Simulation summary

ordered In0.6Al0.4As (space group No. 160)
functional: PBEsol
volume: 26.0 Å3/atom

CaCu2Ge2 (space group No. 139)
functional: PBEsol
ρλ product along [001]: 9.351 10⁻¹⁶ Ω m²

ordered Al0.25Ga0.75N (space group No. 9)
functional: PBEsol
energy difference ΔE with respect to the Cm arrangement having 42% dissimilar-atom pairs: -0.622 meV/atom

MoIr3 (space group No. 221)
functional: PBEsol
remark: without LO-TO splitting
maximum zone-center phonon frequency (no LO-TO splitting): 164 1/cm

fluorite-type MgF2, at 8 GPa
functional: PBE0
calculated lowest direct bandgap: 10.69 eV
experiment: MgF2 (P42/mnm) at ambient pressure: band gap 12.4 eV (reflectance)

ordered InP0.4As0.6 (space group No. 44), -0.75% biaxial strain in the (010) plane
functional: GFN1-xTB (tight binding)
strain energy: 0.823 meV/atom
mean biaxial stress (tension positive): -0.636 GPa

Ba2TiPbO6 (space group No. 38), +3.6% biaxial strain in the (100) plane, other dimensions held
functional: PBEsol
mean NN distance: 2.132 Å
distance from titanium to the closest atom in its first coordination shell: 1.812 Å
distance from Ti to its farthest first-shell neighbor: 1.935 Å

B2 RuTa (space group No. 221)
functional: r2SCAN
theoretical density: 14.85 g/cm³
mean NN distance: 2.736 Å
unit-cell edge length a: 3.160 Å
average distance from the Ta site to its 8 nearest neighbors: 2.736 Å
experiment: a = 3.187 Å (diffraction); RuTa (L1_0, P4/mmm): density 14.83 g/cm³

Zn2PbGeO6 (space group No. 146)
functional: MACE-MPA-0 (machine-learned potential)
elastic tensor component C44: 58.39 GPa
Voigt-Reuss-Hill Poisson ratio ν_VRH: 0.326
longitudinal acoustic velocity (polycrystalline average): 5.823 km s⁻¹
transverse elastic wave velocity in the polycrystal: 2.958 km s⁻¹
Debye temperature ΘD from the average sound velocity: 438.8 K

InBNAs (space group No. 160), on the lattice of InBNP
functional: PBE
remark: without LO-TO splitting
maximum zone-center phonon frequency (no LO-TO splitting): 979 1/cm

ordered Mg0.25Cd0.5Hg0.25Te (space group No. 6)
functional: rSCAN
remark: doubtful: it includes the strain energy of another functional's geometry
E_f: -0.58 eV per atom

GaAlAsSb (space group R3m), +0.8% biaxial strain in the (0001) plane
functional: PBE
strain perpendicular to the (0001) plane: -0.384 %

low cristobalite (SiO2), +1% uniaxial strain along [110]
functional: PBEsol
volume: 12.8 Å3/atom
experiment: unstrained SiO2 (P41212): volume 14.40 Å³/atom (338 K, diffraction)

TaNbW2 (space group F-43m), at 6 GPa
functional: PBE
density of states within about 0.2 eV of the Fermi energy: 0.669 states/eV per atom
average band velocity magnitude at EF: 7.062 10⁵ m/s

Ti2PdZn (space group No. 123)
functional: SCAN
remark: doubtful: it includes the strain energy of another functional's geometry
E_f: -0.42 eV per atom

YLuO3 (space group No. 156)
functional: SevenNet-0 (machine-learned potential)
elastic tensor component C44: 73.57 GPa
Voigt-Reuss-Hill Poisson ratio ν_VRH: 0.392
longitudinal acoustic velocity (polycrystalline average): 5.067 km s⁻¹
transverse elastic wave velocity in the polycrystal: 2.139 km s⁻¹
Debye temperature ΘD from the average sound velocity: 303.8 K

TiO2 (space group No. 181)
functional: SevenNet-0 (machine-learned potential)
volume: 20.1 Å3/atom
experiment: TiO2 (P42/mnm): volume 10.41 Å³/atom (diffraction)

PbZrO2Se (space group P4mm), +2% biaxial strain in the (100) plane
functional: LDA
electron effective mass: 0.61 m0

Pb4HgSeTe4 (space group No. 160)
functional: revTPSS
hole eff. mass (directional harmonic avg.): 0.761 m0

Cs2PtCl3F3 (space group No. 42)
functional: optB88-vdW
calculated lowest direct bandgap: 1.728 eV

BiSbTe3, two-dimensional crystal, +1.6% biaxial strain in its plane
functional: LDA
IP: 5.43 eV

NbAsBr, two-dimensional crystal
functional: PBE
remark: doubtful
work function Φ: 3.99 eV

PdSiAs (space group F-43m)
functional: MACE-MPA-0 (machine-learned potential)
E_f: -0.12 eV per atom

Ru2Ni (space group No. 12), -1% biaxial strain in the (001) plane
functional: PBEsol
distance from Ru to its farthest first-shell neighbor: 2.635 Å
strain perpendicular to the (001) plane: 0.927 %